Ba₃Cu₂Si₄ (space group C2/m, No. 12), (001) slab, 8.7 Å film; r2SCAN+SOC; work function Φ 3.01 eV
CuGa₃Ti₃ (space group C2/m, No. 12), (001) slab, 13.4 Å film; HSE06; computed band gap 0.00 eV
MnPt₃ (space group P6₃/mmc, No. 194), (0001) slab, 6.8 Å film; PBEsol; near-Fermi-level density of states (DOS, window half-width ≈ 0.2 eV) 1.187 states/eV per atom; spin polarisation near the Fermi level -0.09 %; maximum site-projected spin moment 3.957 μB
AgCoMo₆ (space group Pm3̄, No. 200), Ag(Co)⁰ defect, 32-atom cell; PBEsol+DMFT; long-time d-shell moment in the paramagnet (maximum over sites) 0.457 μB; largest instantaneous d-shell magnetic moment 1.774 μB
MgCu2SiS4 (space group Pmn21), Pd substituting for Cu, 1 in 8; PBEsol; total magnetic moment per cell 0.992 μB; maximum site-projected spin moment 0.325 μB
FNbO₄Zr (space group P222₁, No. 17), S(O) defect (next to 1 Nb), 1 in 16; HSE06 (remark: doubtful: it includes the strain energy of another functional's geometry); substitution energy E_sub 3.52 eV
NbPt6Ni2, (100) film, about 11 Å thick (on the ordered crystal's own axes), with Ir for the outermost Pt; HSE06; near-Fermi-level density of states (DOS, window half-width ≈ 0.2 eV) 0.538 states/eV per atom
Ga₃In₂N₆Sc (space group P3m1, No. 156); MACE-MPA-0 (machine-learned potential); bulk modulus B 117 GPa
AuScSn (space group P6₃mc, No. 186), (101̄0) slab, 3.9 Å film; HSE06 (remark: doubtful: it includes the strain energy of another functional's geometry); surface formation energy 1.35 J m⁻²
CHf₂N₂Ti (space group P3̄m1, No. 164), Zr(Hf) defect, 1 in 8; r²SCAN; substitution energy E_sub 0.22 eV
AgGaSe2 (space group P-4m2); N12; mean atomic volume 24.6 Å³/atom [measured: AgGaSe2 (I-42d): volume = 24.26 Å³/atom (diffraction)]
CHf₆ (space group P3̄1m, No. 162), V(Hf)⁰ defect, 28-atom cell; r2SCAN+SOC; near-Fermi-level density of states (DOS, window half-width ≈ 0.4 eV) 0.785 states/eV per atom
Ba3Sr3Ir3Al2Ga (space group Cm); optB86b-vdW (remark: doubtful: it includes the strain energy of another functional's geometry); BaSrIrGa–BaSrIrAl mixing energy (R3m endmembers as reference) -1.526 meV/atom
Pb4SnS4Se (space group Cm); PBEsol; wavenumber of the lowest-lying optical phonon at the Brillouin zone centre (negative if imaginary) 39.00 cm^-1
Cr3Mn3Te8 (space group R-3m), Mg substituting for Mn (6-fold site), 1 in 6; r²SCAN; near-Fermi-level density of states (DOS, window half-width ≈ 0.4 eV) 0.205 states/eV per atom; spin polarisation near the Fermi level 98.00 %; total magnetic moment per cell 41 μB; maximum site-projected spin moment 4.415 μB
HfO₄W (space group P4/nmm, No. 129), (100) slab, 5.3 Å film; PBEsol (remark: doubtful: the cells may differ in a second way, such as a distortion that only some of them made, so their differences needn't come from the stated change); near-Fermi-level density of states (DOS, window half-width ≈ 0.2 eV) 0.577 states/eV per atom
Al₄Rh₃ (space group R3̄m, No. 166), V(Al)⁰ defect (13-fold site), 28-atom cell; r²SCAN; mean outward displacement of first-shell atoms from the defect site -0.019 angstrom; greatest distance moved by any host atom 0.033 angstrom
Ti3Ni (space group Pm-3n); HSE06; near-Fermi-level density of states (DOS, window half-width ≈ 0.4 eV) 0.850 states/eV per atom
Al₅RuSc (space group P4/mmm, No. 123); PBEsol+DMFT; long-time d-shell moment in the paramagnet (maximum over sites) 0.053 μB; largest instantaneous d-shell magnetic moment 1.349 μB
ordered ZnS₀.₂₅Se₀.₇₅ (space group P4̄m2, No. 115); HSE06; computed maximum gap around the Fermi energy 2.500 eV; computed E_LUMO − E_HOMO 2.500 eV
Ir₃MgSb₄Sr₂ (space group C222, No. 21), Pd(Ir) defect (4-fold site), 1 in 9; r²SCAN; unit-cell parameter a 6.507 angstrom; b lattice parameter 6.531 angstrom; length of lattice vector c 10.98 angstrom; mean dopant–neighbour distance over the 4 closest atoms 2.891 angstrom; per-atom volume change ΔV/V0 0.913 %
Au₄Si, (110)-cut slab, about 8 Å thick, with Cu for the outermost Au; HISS+SOC; CBM depth below vacuum 4.67 eV
Lu₂MgO₆Ti (space group P2₁/c, No. 14), (010) slab, 11.1 Å film; SOGGA (remark: doubtful: it includes the strain energy of another functional's geometry); surface formation energy 1.39 J m⁻²
HfMg₃Pd₄ (space group P4/mmm, No. 123), Mg(Pd)⁰ defect (next to 8 Mg and 6 Pd), 32-atom cell, from the pure elements; BEEF-vdW; formation energy 1.36 eV
GaOZr₃ (space group Cmcm, No. 63), Ga(Zr)⁰ defect (15-fold site), 30-atom cell; r²SCAN; near-Fermi-level density of states (DOS, window half-width ≈ 0.4 eV) 0.536 states/eV per atom
NaCl-type SSr, (110) slab, 6.3 Å film; rVV10; ionization potential (IP) 3.91 eV
Ag₄La (space group Cmcm, No. 63); HSE06 (remark: doubtful: it includes the strain energy of another functional's geometry); ΔEf -0.13 eV atom⁻¹
ScNbSi (space group P4/nmm), (100) surface, 5.8 Å film; r²SCAN (remark: doubtful); near-Fermi-level density of states (DOS, window half-width ≈ 0.2 eV) 1.131 states/eV per atom
Ba₄OZn (space group Cmcm, No. 63), (001) slab, 10.7 Å film; r²SCAN; near-Fermi-level density of states (DOS, window half-width ≈ 0.2 eV) 0.956 states/eV per atom
HfNb₂O₈Ti (space group Pm, No. 6), V(O)⁰ defect (site 1 of 8), 24-atom cell; SOGGA (remark: doubtful: the average over energy may be far from the value at the Fermi level itself, and can even change the other way); near-Fermi-level density of states (DOS, window half-width ≈ 0.4 eV) 0.372 states/eV per atom
Al₂HfN₂Zr₅ (space group Amm2, No. 38); PBEsol; vL (polycrystal) 6.229 km/s; transverse sound velocity vt of the polycrystalline aggregate 3.666 km/s; Debye temperature from elastic constants 470.8 K
Pt₂W, (010)-cut slab, about 8 Å thick, with Pd for the outermost Pt; HSE06; near-Fermi-level density of states (DOS, window half-width ≈ 0.2 eV) 0.710 states/eV per atom